Computed values

Within PBEsol, Rb2NaSbO4 in I-4 is found to have a volume per atom of 19.7 Å³/atom.
Within MACE-MPA-0 (machine-learned potential), Br6KMo in R-3m (remark: doubtful: it relaxed to a cell whose proportions differ from the given one's by over 8%) is found to have an enthalpy of formation of -0.97 eV/atom.
BiHRbY in R3m was studied in MS2 (remark: doubtful), where its harmonic mean of the directional hole effective masses equals 1.473 m_e.
S4Se2Sn2W in C2/m was studied in rVV10, where its electronic DOS in a window of about ±0.2 eV centered on the Fermi energy equals 0.484 states/eV per atom.
N2PbTi4 in Cmcm was studied in PBEsol, where its enthalpy of formation equals -1.14 eV/atom.
As4BeHgSi2 in I-4 was studied in HSE06, where its computed bandgap energy equals 1.71 eV.
As3BIn4Sb2 in R3m ((11-20) plane strained biaxially by +0.5%) was studied in r²SCAN, where its cell parameter along the c axis equals 53.18 Å, its mass density equals 5.575 g cm⁻³, its average nearest-neighbor distance ⟨dNN⟩ equals 2.553 Å, its shortest Sb–X distance (X in the first shell) equals 2.289 Å, its longest center-to-vertex distance in the Sb coordination polyhedron equals 2.855 Å and its εzz (z normal to the (11-20) plane) equals -0.437 %.
Within rev-vdW-DF2, V3Te2Se4 in Cm (+2% uniaxial strain along [010], other dimensions held) is found to have a computed bandgap energy of 0.00 eV.
Within r²SCAN, CoMn2Si in F-43m is found to have an enthalpy of formation of -0.20 eV/atom.
Cd2Sb2Sr in P-3m1 was studied in MACE-MPA-0 (machine-learned potential), where its Hill shear modulus equals 14.59 GPa, its Hill-averaged Young's modulus equals 38.92 GPa, its elastic stiffness coefficient c11 equals 65.77 GPa, its elastic stiffness coefficient c12 equals 32.14 GPa, its elastic stiffness coefficient c13 equals 24.63 GPa and its elastic stiffness coefficient c33 equals 58.94 GPa.
When PbSe (Fm-3m) is measured, the volume is 28.67 Å³/atom (298 K, diffraction). B2 lead selenide was studied in HSE06, where its volume per atom equals 26.4 Å³/atom.
CdHgSe8Si2Tl4 in P-42m (with the lattice vectors of Tl4CdHgSi2Te8) was studied in HSE06, where its E_onset (α = 10 μm⁻¹) equals 2.292 eV, its optical reflectivity at a wavelength of 589 nm equals 26.70 %, its refractive index at 589 nm equals 3.128, its refractive index at 193 nm equals 1.817 and its imaginary refractive index (193 nm) equals 1.584.
HgZn2Cd2STe4 in P1 (P1 order with 56% unlike pairs) was studied in HSE06, where its volume per atom equals 30.4 Å³/atom.
Pb5Se2S2Te in Immm was studied in r²SCAN (remark: doubtful), where its me* equals 0.18 m_e.
NaAgBaFeV2O8 in P3m1 (+1% biaxial strain in the (0001) plane) was studied in HSE06 (remark: doubtful: a missing or small moment may come from starting with too little spin, or none), where its computed smallest direct gap equals 3.250 eV.
yttrium(III) selenide (Y2Se3) in P-3m1 ([1-100]–[0001] shear strain: +0.75%) was studied in PBEsol, where its harmonic mean of the directional hole effective masses equals 0.258 m_e, its median photon energy hν for optical transitions equals 4.259 eV, its ΔE vs. the undeformed cell equals 0.172 meV/atom and its τ equals 0.285 GPa.
AuCu3Sn6 in R-3m was studied in PBEsol (remark: without LO-TO splitting), where its highest Γ-point phonon frequency equals 178 1/cm.
Within MACE-MPA-0 (machine-learned potential), vanadium monoselenide (VSe) in Cmcm (uniaxial strain ∥ [010]: +1.5%) (remark: doubtful: it relaxed to a cell whose proportions differ from the given one's by over 8%) is found to have a ΔE vs. the undeformed cell of 0.204 meV/atom and a uniaxial stress (tension positive) of 0.277 GPa.
AgAlC2Nb4 in P-6m2 was studied in optB88-vdW, where its electronic DOS in a window of about ±0.2 eV centered on the Fermi energy equals 0.477 states/eV per atom.
C4Si3Zr in Amm2 was studied in r²SCAN, where its mass density equals 3.918 g cm⁻³, its average nearest-neighbor distance ⟨dNN⟩ equals 1.922 Å, its length of lattice vector a equals 3.197 Å, its cell length b equals 6.506 Å, its cell parameter along the c axis equals 9.109 Å and its mean distance between the zirconium site and the 4 closest atoms equals 2.111 Å.
Ti2Mn2Rh2AlGe in P-4m2 was studied in r²SCAN, where its net magnetic moment μ equals 0.11 Bohr magnetons per atom.
Within MACE-MPA-0 (machine-learned potential), Y6CAs2S3 in C2/m is found to have a B0 of 79 GPa.
When Y2Si2O7 (C2/m) is measured, the volume is 12.92 Å³/atom (280 K, diffraction). Within MS1, beta-Y2Si2O7 in C2/m is found to have a volume per atom of 13.2 Å³/atom.
GaIn6Sb7 in R3 was studied in r²SCAN, where its B0 equals 44 GPa.
In experiments on unstrained ZnWO4 (P2/c), the volume is 11.07 Å³/atom (293 K, diffraction). ZnWO4 in P2/c (+1% uniaxial strain along [001]) was studied in r²SCAN, where its volume per atom equals 11.1 Å³/atom.
Within r²SCAN, NaLaTi2O6 in P4/mmm (+0.8% uniaxial strain along [110]) is found to have a volume per atom of 11.7 Å³/atom.
Within PET-OMat-S (machine-learned potential), Bi3KMg4 in P4/mmm is found to have a lowest zone-center optical phonon frequency (negative if imaginary) of 37.62 1/cm.
Within EAM (force field), PdCu15 in P-6m2 is found to have a Hill shear modulus of 39.19 GPa, a Hill-averaged Young's modulus of 107.3 GPa, an elastic stiffness coefficient c11 of 202.3 GPa, an elastic stiffness coefficient c12 of 123.9 GPa, an elastic stiffness coefficient c13 of 79.81 GPa and an elastic stiffness coefficient c33 of 256.9 GPa.
Ge2Pt2Si in R3m was studied in PBEsol, where its volume per atom equals 20.5 Å³/atom.
Ag2Cs2Se4Zr in P1 was studied in PBEsol, where its energy relative to the C222 ordering with 100% unlike pairs equals 121.5 meV/atom.
Within SevenNet-0 (machine-learned potential), F6InLi2Rb in R-3 is found to have a Hill shear modulus of 11.43 GPa, a Hill-averaged Young's modulus of 30.20 GPa, a Voigt-Reuss-Hill Poisson ratio ν_VRH of 0.321, an isotropic aggregate VP of 3.639 km s⁻¹, a transverse elastic wave velocity in the polycrystal of 1.867 km s⁻¹ and a θD^el of 244.0 K.
Co2FeZn in Fm-3m was studied in PBEsol, where its elastic stiffness coefficient c12 equals 184.9 GPa, its elastic stiffness coefficient c44 equals 156.9 GPa, its highest spin moment of any atom equals 2.623 Bohr magnetons and its Voigt-Reuss-Hill Poisson ratio ν_VRH equals 0.321.